DFT results

tetragonal TaO₂F (tantalum dioxide fluoride) (P4₂/mmc), at 6 gigapascals / HSE06@PBE / computed smallest valence-to-conduction band gap at the same k-point 4.432 eV; vs lab value: TaO2F (perovskite-type with empty A site, Pm-3m) at ambient pressure: band gap = 4.1 eV (powder, diffuse reflectance)
monoclinic TaNO (C2/m) / PBE0@PBE / computed smallest valence-to-conduction band gap at the same k-point 4.414 eV; vs lab value: smallest direct gap = 2.59 eV (powder, optical)
cubic MgO (magnesia) (Fm-3m), uniaxially strained by -1.6% along [111] / PBE0@PBE / computed smallest valence-to-conduction band gap at the same k-point 7.598 eV; vs lab value: unstrained MgO (Fm-3m): band gap = 7.8 eV (direct)
willemite-II trisilicon tetranitride, uniaxially strained by +2% along [111] / DFT (r2SCAN) / computed smallest valence-to-conduction band gap at the same k-point 4.742 eV; vs lab value: unstrained Si3N4 (cubic spinel, Fd-3m): band gap = 4.8 eV (powder, soft X-ray absorption and emission spectroscopy)
cubic potassium trifluorozincate, uniaxially strained by -1% along [001] / rSCAN / computed smallest valence-to-conduction band gap at the same k-point 6.551 eV
trigonal CSiO₄ (P-3m1) / PBE+U / computed smallest valence-to-conduction band gap at the same k-point 1.877 eV
orthorhombic PbHfO₃ (lead hafnium oxide) (Amm2) / HSE06@PBE / computed smallest valence-to-conduction band gap at the same k-point 3.902 eV; vs lab value: PbHfO3 (perovskite, Pbam): band gap = 3.4 eV (optical measurement)
β-germanium(IV) bromide, at 2 gigapascals / DFT (LDA) / computed smallest valence-to-conduction band gap at the same k-point 2.651 eV
tetragonal Sn₂HfZrO₆ (P4/mmm) / DFT-PBEsol / computed smallest valence-to-conduction band gap at the same k-point 1.702 eV
cubic Na₃PSe₄ (sodium tetraselenophosphate) (I-43m), fixed Na₃SbSe₄ cell / DFT (LDA) / computed smallest valence-to-conduction band gap at the same k-point 0.998 eV
rhombohedral GaInO₃ (R3c), fixed ScInO₃ cell / DFT-PBEsol / computed smallest valence-to-conduction band gap at the same k-point 1.049 eV; vs lab value: unstrained GaInO3 (β-Ga2O3 type, C2/m): band gap = 3.3 eV (approximate)
cubic Na₃SbS₄ (sodium tetrathioantimonate) (I-43m), under +2.25% shear between [001] and [110] / GW (G₀W₀@PBE) / computed smallest valence-to-conduction band gap at the same k-point 3.392 eV